Formula  Space group  Case  Theory  Remark  Formation energy from the elements [eV atom⁻¹]  measured
ordered Si0.5Ge0.5  P6_3/mmc  -  optB86b-vdW  -  0.33  -
Bi6Nb5Ta  Cm  -  PET-MAD-S 1.6 (machine-learned potential)  -  0.24  -
Cd3MgO6Zn2  P3m1  P3m1 order with 12% unlike pairs  DFT (PBE)  -  -1.38  -
ordered SnS0.5Se1.5  -  2D form  DFT (PBE)  -  -0.35  -
Ba2InNbO6  P4/mmm  -  r2SCAN meta-GGA  doubtful: it includes the strain energy of another functional's geometry  -2.82  -
In3GaSbAs3  Pmm2  -  MACE-MPA-0 (machine-learned potential)  -  -0.22  -
AgPdSn  I4/mmm  -  DFT (PBEsol)  -  -0.29  -
YLuO3  I4/mcm  -  r2SCAN meta-GGA  doubtful: it includes the strain energy of another functional's geometry  -3.47  -
magnesium niobate  P-42_1m  -  DFT (PBEsol)  -  -2.82  MgNb2O6 (Pbcn): formation enthalpy -2576 kJ/mol (powder, DSC heat of reaction of MgO with Nb2O5)
C2Ge2PbSi3  P3m1  -  MACE-MPA-0 (machine-learned potential)  -  0.21  -
LaTaO4  P-4m2  -  DFT (PBE)  -  -2.92  -
ordered W0.25Mo0.75Te2  Pmm2  -  DFT (PBEsol)  doubtful: it includes the strain energy of another functional's geometry  -0.16  -
CoMo2Ru  P3m1  -  MACE-MPA-0 (machine-learned potential)  -  0.20  -
ordered GaSe0.5S0.5  P3m1  -  PBEsol+D3  doubtful: it includes the strain energy of another functional's geometry  -0.64  -
HgSeTeZn  P2  -  PBE+D3(BJ)  doubtful: it includes the strain energy of another functional's geometry  -0.24  -
AsCd2Cl  P3m1  -  PBEsol+D3(BJ)  doubtful: it includes the strain energy of another functional's geometry  -0.21  -
AsCdK  P4/nmm  -  r2SCAN meta-GGA  doubtful: it includes the strain energy of another functional's geometry  -0.55  -
TaNbO5  Pmn21  -  DFT (PBEsol)  -  -2.83  -
Ba2BiO6Sc  Fm-3m  P4/mmm order with 100% unlike pairs  DFT (PBEsol)  -  -2.49  -
C5NZr6  C2/m  -  DFT-LDA  -  -1.16  -
Cu2F7InV  Imma  -  PBE+U  -  -2.19  -
Cd6SSe5  P3m1  -  PET-MAD-S 1.6 (machine-learned potential)  -  -0.77  -
TiMoSi  P-62m  -  r2SCAN meta-GGA  doubtful: it includes the strain energy of another functional's geometry  -0.60  -
Bi2Ca2O5  P2_1/c  -  SCAN  doubtful: it includes the strain energy of another functional's geometry  -2.11  -